Computed values

Within GLLB-SC, α-gallia (R-3c) (-2% uniaxial strain along [0001]) is found to have a calculated band gap of 4.98 eV. In the lab, unstrained Ga2O3 (α, corundum, R-3c) shows a band gap of 5.1 eV.
Within DFT-HSE06, SrFeO2 (P4/mmm) (no spin) is found to have a calculated band gap of 0.00 eV.
tin cadmium oxide (Sn3CdO4) (P4mm) was studied in DFT (LDA), where its calculated band gap equals 0.00 eV.
Within DFT-PBEsol, barium lead titanium oxide (BaPbTi2O6) (Pmm2) is found to have a calculated band gap of 1.85 eV.
Within DFT-PBE, CoPtPdZn (Pmm2) (-2% biaxial strain in the (100) plane) is found to have a calculated band gap of 0.00 eV.
SrCeO3 (strontium cerium oxide) (P3m1) was studied in B3LYP, where its calculated band gap equals 3.70 eV.
Within DFT-HSE06, an isolated sheet of S2SeTeZr2 (on the lattice of Mo2S2SeTe) is found to have a calculated band gap of 0.00 eV.
Within DFT-HSE06, wurtzite ZnTe (P63mc) (+1.6% biaxial strain in the (0001) plane) is found to have a calculated band gap of 1.70 eV. As measured, ZnTe (P63mc) has a band gap of 2.3 eV (nanostructure, micro-photoluminescence of single nanowires at room temperature).
NaSbO3 (sodium metaantimonate) (R-3) (on the lattice of NaBiO3) was studied in HSE06@PBE, where its calculated band gap equals 3.41 eV. When unstrained NaSbO3 (ilmenite, R-3) is measured, the band gap is 3.6 eV.
MgHgH3F (Amm2) was studied in PBE+D3(BJ), where its calculated band gap equals 0.33 eV.
Co5C8 (F-43m) was studied in DFT-PBEsol, where its calculated band gap equals 0.00 eV.
Within GW (G₀W₀@PBE), LiSbSe2 (P3m1) is found to have a calculated band gap of 0.61 eV.
GaGe2SbSe5 (P3m1) was studied in rev-vdW-DF2 (remark: doubtful: the gap is so narrow that the bands may be crossed or inverted), where its calculated band gap equals 0.04 eV.
Within DFT-PBEsol, an isolated sheet of GaSb3Se4Te2 (-0.5% biaxial strain in its plane) (remark: doubtful: the k-points may have missed a band edge, or a crossing of bands) is found to have a calculated band gap of 0.43 eV.
Within DFT (LDA), tantalum niobium selenide (TaNb3Se8) (C2/m) (at 5 GPa) is found to have a calculated band gap of 0.00 eV.
Within DFT-HSE06, tungsten molybdenum telluride (WMo3Te8) (P-6m2) is found to have a calculated band gap of 1.13 eV.